## CO2 (No. 136), at 2 gigapascals
LDA results
computed electronic band gap: 6.52 eV

## Li2O (No. 136)
QSGW results
computed electronic band gap: 7.63 eV
experimental value: Li2O (Fm-3m): band gap = 8.0 eV

## HgIn2PbI3Cl (No. 1), ordered Cm structure with 37% unlike-atom pairs
WC results
computed electronic band gap: 1.11 eV

## K2AgCuTe2 (No. 187)
HSE06 results
computed electronic band gap: 1.30 eV

## Pb4Sn3Te7 (R3m), -1.2% biaxial strain in the (0001) plane
HSE06 results
computed electronic band gap: 0.51 eV

## Zn3CdGa2N2O4 (No. 1)
DD-r²SCANH results
computed electronic band gap: 2.41 eV

## Pb2SnZnTe4 (No. 123)
HSE06 results
computed electronic band gap: 0.00 eV

## NOClF4 (No. 108), at 1 gigapascals
AK13 results
computed electronic band gap: 2.13 eV

## AlSiSb (No. 156)
rMGGAC results
computed electronic band gap: 0.81 eV

## La2In2O4I3Br (No. 107)
r²SCAN+D3(BJ) results
computed electronic band gap: 0.99 eV

## CdAl2O4 (No. 11), under biaxial strain of -2% in the (001) plane
TASK results
computed electronic band gap: 4.03 eV

## YB2C (No. 51), at the lattice parameters of UB2C
HSE06 results
computed electronic band gap: 0.00 eV

## Sc3Ga2N5 (No. 119)
DD-r²SCANH results
computed electronic band gap: 3.50 eV

## TiCrAs2 (Pmc21)
BLYP results
computed electronic band gap: 0.00 eV

## Sn3Si3N8 (C2), +1.5% uniaxial strain along [001], other dimensions held
MS2 results
computed electronic band gap: 1.56 eV

## Y2OsPt3Si4 (No. 115), under biaxial strain of +2.4% in the (001) plane
HSE06 results
computed electronic band gap: 0.00 eV